| Crystal | Symmetry | System | expt. | Theory | Remark | Result |
|---|---|---|---|---|---|---|
| elemental tin (Sn) | No. 63 | - | - | revTPSS | - | density of states within about 0.4 eV of the Fermi level 0.076 states/eV per atom |
| NTaW | No. 129 | - | - | TPSS | - | computed band gap 0.00 eV |
| C<sub>2</sub>SiZr | No. 186 | -2.25% biaxial strain in the (0001) plane | - | PBEsol | - | volume 12.7 Å³/atom |
| ordered In<sub>0.375</sub>Ga<sub>0.625</sub>Se<sub>0.625</sub>S<sub>0.375</sub> | No. 156 | at 1 GPa | - | r²SCAN+D3(BJ) | - | lowest optical phonon at the zone centre (negative if imaginary) 15.47 cm⁻¹ |
| Al4GeSiO10 | Amm2 | - | - | HSE06 | - | computed band gap 6.42 eV |
| ordered BiSbS<sub>0.5</sub>Se<sub>0.5</sub>Te<sub>2</sub> | No. 8 | +2% uniaxial strain along [001] | - | r²SCAN+D3(BJ) | without LO-TO splitting | highest zone-center phonon 216 cm-1 |
| CNNaO | No. 160 | at 7.5 GPa | CNNaO (R3m) at ambient pressure: volume 13.93 Å³/atom (diffraction) | PET-MAD-S 1.6 (machine-learned potential) | - | volume 11.5 Å³/atom |
| InTa<sub>3</sub> | No. 123 | - | - | PET-OMat-S (machine-learned potential) | without LO-TO splitting | highest zone-center phonon 182 cm-1 |
| CaNRu | No. 131 | - | - | PET-OMAD-S (machine-learned potential) | - | volume 15.3 Å³/atom |
| MgBe4SSe4 | I-4m2 | - | - | HSE06 | - | lowest optical phonon at the zone centre (negative if imaginary) 64.48 cm⁻¹ |
| Cd<sub>5</sub>S<sub>4</sub>SnTe<sub>2</sub> | No. 156 | on the lattice of Cd5ZnS4Te2 | - | PBEsol | without LO-TO splitting | highest zone-center phonon 310 cm-1 |
| ordered NaGaSe<sub>1.5</sub>Te<sub>0.5</sub> | No. 5 | - | - | optB88-vdW | - | electron effective mass 0.21 m_e |
| CIrSr<sub>2</sub>Zn | No. 123 | on the lattice of Sr2IrAuC | - | r2SCAN | - | resistivity times mean free path, ρλ (along c) 9.570 10⁻¹⁶ Ω m² |
| GeHfO<sub>7</sub>SiSn | No. 1 | -3.6% uniaxial strain along [001], other dimensions held | - | HSE06 | - | computed smallest direct gap 4.188 eV |
| Al<sub>5</sub>IrLa | No. 123 | - | - | PBEsol | - | resistivity at 300 K 13.2 μΩ cm |
| GaGeRu | No. 216 | - | - | RPA@r²SCAN | - | formation energy -0.03 eV/atom |
| SrCa3P2 | R-3m | - | - | HSE06+D3(BJ) | - | computed band gap 0.00 eV |
| chromium monoboride (CrB) | No. 63 | - | band gap 0 eV (orthorhombic, Bf type, metallic, no gap) | HSE06 | - | computed band gap 0.00 eV |
| As<sub>3</sub>In<sub>5</sub>N<sub>2</sub> | No. 119 | - | - | HSE06 | - | volume 22.3 Å³/atom |
| AgCuAsO4 | I-4 | +1.5% shear strain between [100] and [001] | - | PBEsol | - | magnetic moment 0.13 μB/atom |
| Mg3Zr2Ru | P4/mmm | - | - | PBEsol | - | volume 20.4 Å³/atom |
| AlCu<sub>2</sub>GeLa<sub>2</sub> | No. 187 | - | - | SG4 | - | volume 21.9 Å³/atom |
| SrZn<sub>2</sub> | No. 65 | - | SrZn2 (Imma): volume 24.28 Å³/atom (diffraction) | HSE06 | doubtful: the cell's symmetry or starting geometry may have kept it from a lower structure | volume 26.1 Å³/atom |
| ZrSn2S3Se3 | P3m1 | +1% biaxial strain in the (0001) plane, other dimensions held | - | DD-r²SCANH | - | computed smallest direct gap 1.941 eV |
| Ba<sub>2</sub>CaO<sub>4</sub>Zn | No. 65 | - | - | r²SCAN+D4 | doubtful: it includes the strain energy of another functional's geometry | energy of mixing from Ca3ZnO4 and Ba3ZnO4 in the Cmmm structure 117.1 meV/atom |
| Cr<sub>6</sub>N<sub>2</sub>PdPt | No. 225 | +2.25% shear strain between [001] and [110] | - | HSE12s | - | computed band gap 0.00 eV |
| Al<sub>3</sub>Rh<sub>4</sub>Ti | No. 139 | - | - | r²SCAN+SOC | - | volume 13.6 Å³/atom |
| ordered Ba<sub>0.25</sub>Ca<sub>0.75</sub>ZnGe | No. 12 | - | - | r2SCAN | - | formation energy -0.60 eV/atom |
| GaAl2P2As | P3m1 | - | - | PET-OMat-S (machine-learned potential) | - | volume 21.8 Å³/atom |
| AgNiPtTa | No. 119 | - | - | r2SCAN | - | volume 14.8 Å³/atom |
| ZnN | F-43m | - | - | HSE06 | - | volume 11.8 Å³/atom |
| ordered Hf<sub>0.75</sub>Zr<sub>0.25</sub>Pd<sub>2</sub> | No. 71 | - | - | r2SCAN | - | density of states within about 0.4 eV of the Fermi level 0.512 states/eV per atom; highest zone-centre vibration of the computed cell 192.4 cm⁻¹; energy of mixing from HfPd2 and ZrPd2 in the I4/mmm structure 0.145 meV/atom |